{"formula": "BaAgSb", "sg": "P-6m2", "xc": "r2SCAN+rVV10", "volume [Å3/atom]": 31.4, "measured": "BaAgSb (P63/mmc): volume = 30.99 Å³/atom (diffraction)"}
{"formula": "RbKAl2Si2", "sg": "P4mm", "xc": "r2SCAN", "elastic stiffness constant C11 [GPa]": 70.1, "elastic stiffness constant C12 [GPa]": 18.6, "elastic stiffness constant C13 [GPa]": 10.3, "elastic stiffness constant C33 [GPa]": 18.4, "elastic stiffness constant C44 [GPa]": 11.6, "elastic stiffness constant C66 [GPa]": 31.8}
{"formula": "Cr2PtN", "sg": "Pmmn, no. 59", "xc": "r2SCAN", "3d-projected electron count per Cr site in the occupied bands": 4.7, "normalized first moment of the occupied Cr 3d projected density of states about EF [eV]": -2.71, "5d-projected electron count per Pt site in the occupied bands": 9.0, "normalized first moment of the occupied Pt 5d projected density of states about EF [eV]": -3.40, "2p-projected electron count per N site in the occupied bands": 4.2, "normalized first moment of the occupied N 2p projected density of states about EF [eV]": -5.83}
{"formula": "C6H5ClN6", "sg": "Pc, no. 7", "xc": "r2SCAN+rVV10", "electron density-of-states effective mass [mₑ]": 5.7, "NC (300 K) [cm⁻³]": 3.4e+20, "energy difference between the first and second conduction bands [eV]": 0.00, "effective hole mass [mₑ]": 1.9, "hole DOS mass mdh [mₑ]": 3.2, "effective density of states for holes at T = 300 K [cm⁻³]": 1.4e+20}
{"formula": "Cu2Ag5Au4", "sg": "P2/m", "xc": "r2SCAN", "absorptive part of the interband relative permittivity at 0.5 eV": 60, "absorptive part of the interband relative permittivity at 0.75 eV": 36, "absorptive part of the interband relative permittivity at 1 eV": 25, "absorptive part of the interband relative permittivity at 1.25 eV": 18, "absorptive part of the interband relative permittivity at 1.5 eV": 12, "absorptive part of the interband relative permittivity at 2 eV": 7.1}
{"formula": "Cu4ZnIn", "sg": "F-43m, no. 216", "xc": "r2SCAN", "real part of the relative permittivity at 633 nm": -14, "dielectric loss factor ε″ at 633 nm wavelength": 17}
{"formula": "MnPd5Sb", "sg": "P4/mmm, no. 123", "xc": "r2SCAN", "average partial charge on manganese by Bader partitioning [e]": 0.97, "average partial charge on palladium by Bader partitioning [e]": -0.32, "average partial charge on antimony by Bader partitioning [e]": 0.65}
{"formula": "FeRuIrAl", "sg": "F-43m, no. 216", "xc": "r2SCAN", "unscreened Drude plasma energy [eV]": 4.71, "first (lowest) plasmon energy [eV]": 20.53, "solar absorptance at zero transmittance [%]": 46, "visible light transmission (VLT) through a 10 nm film [%]": 15, "average interband ε₂ between 800 and 2500 nm": 15}
{"formula": "Cs3SbBr2F6", "sg": "C2/m", "xc": "r2SCAN shifted to the HSE06 gap", "optical absorption edge at 1 μm⁻¹ (direct transitions only) [eV]": 5.80, "computed onset energy in excess of the band gap Eg [eV]": 1.97, "optical absorption edge at 10 μm⁻¹ (direct transitions only) [eV]": 6.74, "coefficient of direct absorption for 589 nm light [per μm]": 0.00, "η_max of an ideal 0.5 μm thick solar cell (direct transitions only) [%]": 0.0}
{"formula": "barium pyroborate", "sg": "P21/c, no. 14", "xc": "r2SCAN shifted to the HSE06 gap", "optical absorption edge at 1 μm⁻¹ (direct transitions only) [eV]": 6.00, "computed onset energy in excess of the band gap Eg [eV]": 0.49, "optical absorption edge at 10 μm⁻¹ (direct transitions only) [eV]": 6.70, "coefficient of direct absorption for 589 nm light [per μm]": 0.00, "η_max of an ideal 0.5 μm thick solar cell (direct transitions only) [%]": 0.0}
{"formula": "NaSc2F7", "sg": "Cmmm, no. 65", "xc": "r2SCAN shifted to the HSE06 gap", "n∞": 1.46, "optical permittivity ε_opt": 2.13, "589 nm refractive index": 1.47, "zero-frequency electronic birefringence Δn(0)": 0.019, "589 nm birefringence": 0.020, "Abbe no.": 78}
{"formula": "Ba2CuPaS5", "sg": "Cmc21, no. 36", "xc": "r2SCAN+rVV10", "5p-projected electron count per Ba site in the occupied bands": 6.0, "barycentre of the filled part of the Ba 5p band referenced to the valence band edge Ev [eV]": -12.65, "3d-projected electron count per Cu site in the occupied bands": 9.7, "barycentre of the filled part of the Cu 3d band referenced to the valence band edge Ev [eV]": -1.96, "6d-projected electron count per Pa site in the occupied bands": 2.8, "5f-projected electron count per Pa site in the occupied bands": 1.7}
{"formula": "Rb3Ac2PuTe6", "sg": "C2/m, no. 12", "xc": "r2SCAN+rVV10 shifted to the HSE06 gap", "n∞": 2.24, "optical permittivity ε_opt": 5.01, "589 nm refractive index": 2.38, "zero-frequency electronic birefringence Δn(0)": 0.125, "589 nm birefringence": 0.183, "optical absorption edge at 1 μm⁻¹ (direct transitions only) [eV]": 2.49}
{"formula": "Cu3Ga4Se8", "sg": "P-4, no. 81", "xc": "r2SCAN", "3d-projected electron count per Cu site in the occupied bands": 9.7, "normalized first moment of the occupied Cu 3d projected density of states about EF [eV]": -1.81, "4s-projected electron count per Ga site in the occupied bands": 1.1, "normalized first moment of the occupied Ga 4s projected density of states about EF [eV]": -7.35, "4p-projected electron count per Ga site in the occupied bands": 1.7, "4p-projected electron count per Se site in the occupied bands": 4.5}
{"formula": "In3GaBi4", "sg": "P-43m, no. 215", "xc": "r2SCAN+rVV10", "shear modulus [GPa]": 7.9, "modulus of elasticity in tension [GPa]": 21.4, "transverse contraction ratio": 0.35, "volumetric mass density [g/cm^3]": 8.02, "B [GPa]": 23.3, "universal anisotropy index A^U": 0.08}
{"formula": "Na4Np3TaN8", "sg": "R-3m, no. 166", "xc": "HSE06", "computed band gap [eV]": 1.73}